{"compound": "inverse perovskite Ba3OPb", "system": "biaxially strained by -2.4% in the (001) plane", "method": "r²SCAN+D3(BJ)", "volume [Å³/atom]": 31.5, "experimental value": "unstrained Ba3OPb (Pm-3m): volume = 32.54 Å³/atom (diffraction)"}
{"compound": "ScAlO3 (scandium aluminum oxide)", "space_group": "R-3c, no. 167", "system": "at p = 10 GPa", "method": "DFT-r2SCAN", "volume [Å³/atom]": 9.0, "experimental value": "ScAlO3 (Pnma) at ambient pressure: volume = 9.30 Å³/atom (293 K, diffraction)"}
{"compound": "SrF2", "space_group": "Pnma", "method": "revPBE+D3(BJ)", "volume [Å³/atom]": 15.3, "experimental value": "SrF2 (Fm-3m): volume = 16.26 Å³/atom (diffraction)"}
{"compound": "Ge9Si3Sn4", "space_group": "P3m1, no. 156", "method": "GFN1-xTB (tight binding)", "volume [Å³/atom]": 25.8}
{"compound": "Ge2Pb2SSe7", "space_group": "Cm, no. 8", "method": "rev-vdW-DF2", "volume [Å³/atom]": 24.8}
{"compound": "MgAgN", "space_group": "Pnma", "system": "-0.8% uniaxial strain along [100]", "method": "PET-MAD-S 1.6 (machine-learned potential)", "volume [Å³/atom]": 13.2}
{"compound": "HfVNbN3 (hafnium vanadium niobium nitride)", "space_group": "Imm2, no. 44", "method": "PET-MAD-S 1.6 (machine-learned potential)", "volume [Å³/atom]": 10.5}
{"compound": "CdHg2Zn2S5", "space_group": "Imm2", "method": "DFT-r2SCAN", "volume [Å³/atom]": 23.1}
{"compound": "Al-Cu compound AlCu", "space_group": "P4/mmm, no. 123", "method": "EAM (force field)", "remark": "doubtful: it relaxed to a cell whose proportions differ from the given one's by over 8%", "volume [Å³/atom]": 12.6, "experimental value": "AlCu (C2/m): volume = 14.03 Å³/atom (diffraction)"}
{"compound": "La-Sc-Ir compound LaScIr4", "space_group": "F-43m, no. 216", "method": "optB88-vdW", "volume [Å³/atom]": 18.2}
{"compound": "Zn4InGaO7 (zinc indium gallium oxide)", "space_group": "P63/mmc, no. 194", "system": "biaxially strained by +2.4% in the (0001) plane", "method": "DFT-PBE", "volume [Å³/atom]": 12.7}
{"compound": "Ba2ZrTiO6 (barium zirconium titanium oxide)", "space_group": "P4/mmm, no. 123", "system": "[001] axis strained uniaxially by +1.6%", "method": "PET-OMAD-S (machine-learned potential)", "volume [Å³/atom]": 13.7}
{"compound": "Ta-Mo-Ru-Co compound Ta4Mo2RuCo", "space_group": "R-3m, no. 166", "system": "biaxially strained by -2% in the (0001) plane", "method": "DFT-PBEsol", "volume [Å³/atom]": 15.2}
{"compound": "SiC", "space_group": "P3m1", "method": "GFN1-xTB (tight binding)", "remark": "doubtful: it relaxed to a cell whose proportions differ from the given one's by over 8%", "volume [Å³/atom]": 11.9, "experimental value": "SiC (R3m): volume = 10.33 Å³/atom (diffraction)"}
{"compound": "TiN (titanium nitride)", "method": "DFT-PBEsol", "volume [Å³/atom]": 9.3, "experimental value": "volume = 9.51 Å³/atom (diffraction)"}
{"compound": "ZrTa3C4", "space_group": "C2/m", "system": "+0.5% biaxial strain in the (001) plane", "method": "DFT-PBEsol", "volume [Å³/atom]": 11.4}
{"compound": "NaYS2", "space_group": "R-3m", "method": "DFT-PBEsol", "volume [Å³/atom]": 22.1, "experimental value": "volume = 22.49 Å³/atom (302 K, diffraction)"}
{"compound": "GeSi8Sn", "space_group": "R3m, no. 160", "system": "biaxially strained by -0.75% in the (0001) plane", "method": "PET-OMAD-S (machine-learned potential)", "volume [Å³/atom]": 21.3}
{"compound": "Al8CoIrRh2Ru4", "space_group": "Cmmm, no. 65", "method": "SevenNet-l3i5 (machine-learned potential)", "volume [Å³/atom]": 13.5}
{"compound": "Br2Ca6ClSb3", "space_group": "P31m, no. 157", "method": "PET-OMAD-S (machine-learned potential)", "volume [Å³/atom]": 34.1}
{"compound": "PtPb4", "space_group": "P4/nbm", "system": "at 1.5 GPa", "method": "EAM (force field)", "remark": "doubtful: it relaxed to a cell whose proportions differ from the given one's by over 8%", "volume [Å³/atom]": 28.1, "experimental value": "PtPb4 (P4/nbm) at ambient pressure: volume = 26.55 Å³/atom (diffraction)"}
{"compound": "RbC8 (rubidium carbide)", "space_group": "Fddd, no. 70", "system": "[010] axis strained uniaxially by +1.2%", "method": "DFT-r2SCAN", "volume [Å³/atom]": 13.5}
{"compound": "Hg8S5Se3", "space_group": "P3m1, no. 156", "system": "[0001] axis strained uniaxially by +0.8%", "method": "PET-OMAD-S (machine-learned potential)", "volume [Å³/atom]": 26.7}
{"compound": "GaAlAs2", "space_group": "P3m1", "method": "DFT-r2SCAN", "volume [Å³/atom]": 22.8}
{"compound": "TaNbO5", "space_group": "I4mm", "method": "DFT-PBEsol", "volume [Å³/atom]": 18.8}
{"compound": "CSe6Sn2", "space_group": "C222, no. 21", "method": "DFT-PBEsol", "volume [Å³/atom]": 32.8}
{"compound": "TaNbS5 (tantalum niobium sulfide)", "space_group": "Pmm2, no. 25", "method": "DFT-r2SCAN", "volume [Å³/atom]": 29.0}
{"compound": "Cd2SSe", "space_group": "R-3m, no. 166", "method": "DFT (LDA)", "volume [Å³/atom]": 20.4}
{"compound": "ScNbO4", "space_group": "P-4m2", "method": "PET-OMat-S (machine-learned potential)", "volume [Å³/atom]": 11.0}
{"compound": "Na5Cl4Br", "space_group": "I4/mmm", "method": "PET-OMat-S (machine-learned potential)", "volume [Å³/atom]": 24.1}
{"compound": "Be2SeTe", "space_group": "P-4m2, no. 115", "method": "DFT-PBE", "volume [Å³/atom]": 20.0}
{"compound": "cubic GeI3Rb", "method": "DFT-PBEsol", "volume [Å³/atom]": 39.2, "experimental value": "volume = 43.07 Å³/atom (diffraction)"}